First-principles data

| formula | space group | case | theory | remark | result | expt. |
|---|---|---|---|---|---|---|
| CdCl2 | Pbcn | - | PET-OMat-S (machine-learned potential) | - | energy relative to the Pnnm structure 5.02 meV/atom | - |
| Ba2YNbO6 | Fm-3m | +1% (111) biaxial strain | LAK | doubtful: the result may have an error that comes from the set-up or the analysis | hole mass (harmonic mean over directions) 1.583 m_e | - |
| Zn2Al2O5 | P6_3/mmc | 12 GPa | DFT-HSE06 | - | calculated band gap 4.13 eV | - |
| Sc3Ga2Al3N8 | Cm | - | DFT-r2SCAN | - | mean electron effective mass 0.70 m_e | - |
| ZrV4N5 | R-3m | - | MACE-MPA-0 (machine-learned potential) | - | elastic constant C44 119.8 GPa; Poisson's ratio (Hill average) 0.329; longitudinal speed of sound in a polycrystal 7.522 km/s; transverse speed of sound in a polycrystal 3.797 km/s; elastic Debye temperature 602.7 K | - |
| HfZrN2 | P-3m1 | - | DFT-PBE | - | density of states within about 0.4 eV of the Fermi level 0.253 states/eV per atom | - |
| AgAuS | Cmcm | +0.75% biaxial strain in the (001) plane | DFT-PBEsol | - | lattice constant a 4.495 Å; lattice constant b 7.228 Å; lattice constant c 7.377 Å; density 9.337 g/cm³; mean distance to the nearest neighbour 2.391 Å; shortest distance from Ag to its first shell of neighbours 2.415 Å | unstrained AgAuS (petrovskaite): density = 9.44 g/cm³ (X-ray density) |
| hexagonal WC | P-6m2 | on the lattice of WN | DFT (LDA) | - | calculated band gap 0.00 eV | unstrained WC (P-6m2): band gap = 0 eV (a metal, no gap) |
| In2CuSn | Fm-3m | - | DFT-PBEsol | doubtful: the cell is unstable against strain in DFT | elastic constant C11 44.93 GPa; elastic constant C12 65.74 GPa; elastic constant C44 -18.89 GPa | - |
| WSeTe | - | 2D sheet, +1% in-plane uniaxial strain perpendicular to the shortest lattice vector | GLLB-SC | - | mean electron effective mass 0.32 m_e | - |
| Sn2GeSiO6 | R3 | - | MACE-MPA-0 (machine-learned potential) | - | formation energy -2.00 eV/atom | - |
| InGa3N3Sb | P3m1 | -1% (0001) biaxial strain | GFN1-xTB (tight binding) | - | energy relative to the unstrained cell 1.759 meV/atom; mean in-plane stress, positive in tension -2.110 GPa | - |
| rutile TiO2 | P42/mnm | +1% biaxial strain in the (001) plane | DFT (LDA) | without LO-TO splitting | highest zone-center phonon frequency 806 cm-1 | unstrained TiO2 (rutile, P42/mnm): highest zone-centre phonon = 826 cm⁻¹ (B2g, highest Raman-active mode) |
| Ge3N4 | P31c | - | DFT-PBEsol | - | lattice constant a 8.230 Å; lattice constant c 5.951 Å; density 5.212 g/cm³; mean distance to the nearest neighbour 1.836 Å; shortest distance from Ge to another atom 1.829 Å | a = 8.196, c = 5.93 Å (α), density = 5.25 g/cm³ (α) |
| HfZr2CN2 | C2/m | +1% (001) biaxial strain | DFT-PBEsol | - | density of states within about 0.4 eV of the Fermi level 0.277 states/eV per atom; energy relative to the unstrained cell 3.756 meV/atom; mean in-plane stress, positive in tension 5.093 GPa | - |
| Mo2S3Se | P3m1 | under uniaxial strain of +3% in the [1-100] direction | rev-vdW-DF2 | - | calculated smallest direct gap 1.104 eV | - |
| Zn5HgTe6 | P3m1 | - | SevenNet-0 (machine-learned potential) | - | formation energy -0.44 eV/atom | - |
| GaNb2AsS4 | P-3m1 | - | DFT-PBE | - | formation energy -0.77 eV/atom | - |
| rocksalt VN | Fm-3m | - | DFT-r2SCAN | doubtful: two programs disagree under PBEsol | shear modulus (Hill average) 175.8 GPa; Young's modulus (Hill average) 449.2 GPa; elastic constant C11 653.2 GPa; Poisson's ratio (Hill average) 0.278; longitudinal speed of sound in a polycrystal 9.569 km/s; transverse speed of sound in a polycrystal 5.311 km/s | shear modulus = 159 GPa (isotropic average), Young's modulus = 380 GPa (cubic, 298 K); VN (Fm-3m): C11 = 533 GPa (film, line-focus acoustic microscopy), Poisson's ratio = 0.256 (film, VRH average of measured elastic constants) |
| ScCu2InO4 | C2/m | - | DFT (LDA) | - | mean electron effective mass 0.50 m_e | - |
| Sn3GeSi2N8 | Pm | +2% uniaxial strain along [001] | DFT-PBE | - | energy relative to the unstrained cell 2.424 meV/atom; uniaxial stress, positive in tension 2.942 GPa | - |
| zincblende HgTe | - | - | DFT-PBEsol | - | volume 34.6 Å³/atom | volume = 33.50 Å³/atom (diffraction) |
| AgAl | R-3m | +2.4% (0001) biaxial strain | DFT (LDA) | - | volume 16.3 Å³/atom | - |
| Pd2Ir2GeSi | P-6m2 | - | DFT-PBEsol | - | formation energy -0.23 eV/atom | - |
| In6Sn | C2/m | - | DFT-PBE | doubtful: the k-mesh, or the interpolation on it, may be too coarse | density of states within about 0.2 eV of the Fermi level 0.437 states/eV per atom | - |
| ZnCuOS | Pmmm | - | DFT-PBE | - | formation energy -0.26 eV/atom | - |
| Ni3CuAl | P2_13 | - | DFT-PBE | - | net magnetic moment 0.00 μB/atom | - |
| Ca3In | Fm-3m | +1% (001) biaxial strain | SCAN | - | calculated band gap 0.00 eV | - |
| HfZr3C4 | Pm-3m | under uniaxial strain of -2% in the [111] direction | DFT-r2SCAN | - | density of states within about 0.2 eV of the Fermi level 0.106 states/eV per atom; energy relative to the unstrained cell 6.726 meV/atom; uniaxial stress, positive in tension -8.288 GPa | - |
| InS | - | 2D sheet | DFT (LDA) | - | calculated smallest direct gap 1.921 eV | - |
| In6GeSSe4 | - | 2D sheet | PBE+D3(BJ) | - | mean distance to the nearest neighbour 2.633 Å; lattice constant a 4.012 Å; lattice constant b 11.75 Å; mean distance from the Ge site to its 3 nearest neighbours 2.667 Å | - |
| Ni3Fe | I4/mmm | under uniaxial strain of +0.75% in the [110] direction | DFT-PBE | - | mean transverse strain -0.208 % | - |